First-principles data

[r2SCAN] orthorhombic WLiNaO4 in Cmcm: electronic contribution to the dielectric constant = 2.72, lowest optical phonon frequency = 57 1/cm, wavenumber of the highest vibrational mode at the Brillouin zone center with TO–LO splitting = 947 1/cm, vibrational frequency of lithium moving in phase with its own copies = 382 1/cm
[phonons alone in PBEsol, at 300 K] tetragonal ReNb3 in P4/mmm: electron MFP at 300 K = 14.4 nm
[r2SCAN] La3CuGe2 in Pnma, (102) surface: E_surf = 0.93 J m-2
[r2SCAN, from the optical spectrum] rhombohedral TiScN2 in R-3m: conduction-electron plasma energy = 4.14 eV
[r2SCAN] LiPd2Sn in Fm-3m: mass density = 9.02 g/cm³, E_hull (compound itself excluded from the hull) = -52 meV per atom, E_coh = 3.90 eV atom⁻¹, electronic density of states at the Fermi level N(EF) = 0.37 per eV per atom
[PBEsol] tetragonal Ru2TiMg2 in I4/mmm: cell volume per atom = 15.8 A^3/atom
[r2SCAN+rVV10] CsSbF4 in Pmmn: cell volume per atom = 25.2 A^3/atom [experiment: CsSbF4 (Pbam): volume = 20.03 Å³/atom (diffraction)]
[r2SCAN] cubic InPd3 in Pm-3m: electronic density of states at the Fermi level N(EF) = 0.747 per eV per atom
[derived from HSE06 and from r2SCAN's bands with HSE06's correction to the gap (with spin-orbit coupling)] hexagonal HoKS2 in P63/mmc, temperature: 300, carriers: holes, doping: 19 (remark: 4f levels left out): calculated band gap with SOC = 3.14 eV
[r2SCAN] Tl3BO3 in P63/m: mh* along the heaviest direction = 1.39 m_e, splitting between the top two valence bands at the VBM = 1.21 eV, smallest splitting between the lowest and next conduction bands near the conduction band minimum = 0.18 eV, minimum energy spacing between the highest and second-highest valence bands near the band edge = 0.93 eV, energy separation between the CBM and the opposite-spin conduction band edge = 0.00 eV, energy separation between the VBM and the opposite-spin valence band edge = 0.00 eV
[r2SCAN+D4] monoclinic Cd3Sb2S4Br4 in C2/m: electron effective mass = 0.52 m_e
[HSE06] MgAlBO4 in Pnma: calculated Eg^dir = 8.41 eV
[r2SCAN] trigonal Al3Tl4Ge3O12Cl in P3: E_form = -2.04 eV atom⁻¹
[r2SCAN+rVV10] tetragonal ScTe4 in P4/mcc: mass density = 5.91 g/cm³, E_hull (compound itself excluded from the hull) = 67 meV per atom, E_coh = 3.50 eV atom⁻¹, electronic density of states at the Fermi level N(EF) = 0.36 per eV per atom
[r2SCAN+U] orthorhombic AlCo2LiO4 in Pmn21: max. atomic moment = 2.48 μB, μ_0M_s = 0.00 T, FM stabilisation energy against the most favourable competing order = -28 meV per magnetic atom
[HSE06] chalcopyrite CdSnP2 in I-42d: calculated E_gap = 1.17 eV [experiment: band gap = 1.23 eV (77 K, direct, A transition, photoluminescence)]
[r2SCAN] ThTe in Pm-3m: r2SCAN electron-phonon resistivity at 300 K in the lowest-resistivity direction = 8.54 μΩ cm, maximum-to-minimum directional resistivity ratio from the r²SCAN functional = 1, Ziman resistivity ρe-ph at T = 77 K (r²SCAN) = 1.68 μΩ cm, r2SCAN phonon-limited TCR at 300 K = 0.346 % per K, electron transport lifetime τtr at 300 K (Drude model, r2SCAN) = 30.9 fs, Drude plasma frequency calculated with r2SCAN = 4.31 eV
[r2SCAN] GaSn2TaO8 in P2: E_form = -2.25 eV atom⁻¹
[r2SCAN] orthorhombic PdBaO2 in Cmcm: κL (avg., isotopically pure, 300 K, r2SCAN-BTE) = 7.25 W m⁻¹ K⁻¹, four-phonon scattering fraction for heat-carrying modes at 300 K from the Boltzmann transport equation with r2SCAN = 6 %
[r2SCAN+rVV10] La2AcTl in P4/mmm: E_form = -0.29 eV atom⁻¹
[r2SCAN+rVV10] cubic Sr3SbI3 in Pm-3m: net spin moment = 0.00 μB per atom
[Boltzmann equation in PET-MAD, on a structure that the potential relaxed and DFT didn't] CrVO4-type indium orthovanadate, temperature: 300: MLIP-BTE fraction of phonon thermal conductivity arising from intermode tunneling at 300 K = 2 %, fractional four-phonon scattering rate Γ4/Γ_tot of heat-carrying phonons at 300 K from the Boltzmann transport equation (BTE) using an ML interatomic potential = 6 %, Λ50 at 300 K (phonon BTE, MLIP) = 85.6 nm
[r2SCAN] Y3AlO in Pm-3m: cell volume per atom = 21.0 A^3/atom
[PET-OMAD, Reuss's bound at 300 K (on a structure that the potential relaxed and DFT didn't)] tetragonal WTa2B2 in P4/mbm: Reuss-averaged bulk modulus BR at 300 K (ML potential) = 268 GPa
[r2SCAN+rVV10] trigonal TiMn2S6 in P-3m1: electron effective mass = 0.76 m_e
[r2SCAN] monoclinic Ta2TiO7 in Cm: E_form = -3.15 eV atom⁻¹
[r2SCAN] orthorhombic PtPdMg in Cmmm: mass density = 11.76 g/cm³, E_hull (compound itself excluded from the hull) = 8 meV per atom, E_coh = 4.48 eV atom⁻¹, electronic density of states at the Fermi level N(EF) = 0.44 per eV per atom
[r2SCAN] tetragonal Ta10HfO25 in P-4m2, wavelength: 633, thickness: 10: polarization contrast in reflectance at 633 nm = 25 points, average 400–700 nm optical absorption per particle volume for a small spherical nanoparticle in water = 5.6 μm² per μm³, average 700–1350 nm optical absorption per particle volume for a small spherical nanoparticle in water = 26.5 μm² per μm³, average interband ε2 from 800 to 2500 nm = 6.6
[r2SCAN+rVV10] trigonal Au4Sr5Te3 in P-3m1: net spin moment = 0.00 μB per atom
[r2SCAN] trigonal AuYSiH in P-3m1: mass density = 8.36 g/cm³, E_hull (compound itself excluded from the hull) = 9 meV per atom, electronic density of states at the Fermi level N(EF) = 0.24 per eV per atom
[r2SCAN+rVV10] monoclinic CaBCl5 in Cm: E_form = -1.69 eV atom⁻¹
[rev-vdW-DF2] rhombohedral antimony(III) iodide in R-3: net spin moment = 0.00 μB per atom